Simulation summary

vdW-DF3-opt2 gives orthorhombic In2Ga3BSb6 [#25] a ΔEf of 0.08 eV/atom.
PBEsol+SOC predicts that cubic SrAgRhH6 [#216] (remark: doubtful: it includes the strain energy of another functional's geometry) has a ΔEf of -0.34 eV/atom.
In experiments on Ni3In (P63/mmc), the formation enthalpy is -47.1 kJ/mol (at 298 K). HSE06 predicts that tetragonal Ni3In [#139] has a ΔEf of -0.02 eV/atom.
AM05 predicts that rhombohedral Ca2Pt3Au [#166] has a ΔEf of -0.80 eV/atom.
r2SCAN+SOC gives orthorhombic HfZrSi [#46] a ΔEf of -0.81 eV/atom.
HSE06 predicts that Y2S [P4/nmm] (remark: doubtful: it includes the strain energy of another functional's geometry) has a ΔEf of -1.49 eV/atom.
HSE06 predicts that trigonal MgTiCu2Ga2 [#164] (remark: doubtful: it includes the strain energy of another functional's geometry) has a ΔEf of -0.31 eV/atom.
AM05 gives Ti5Cr [Cmmm] (remark: doubtful: it includes the strain energy of another functional's geometry) a ΔEf of 0.04 eV/atom.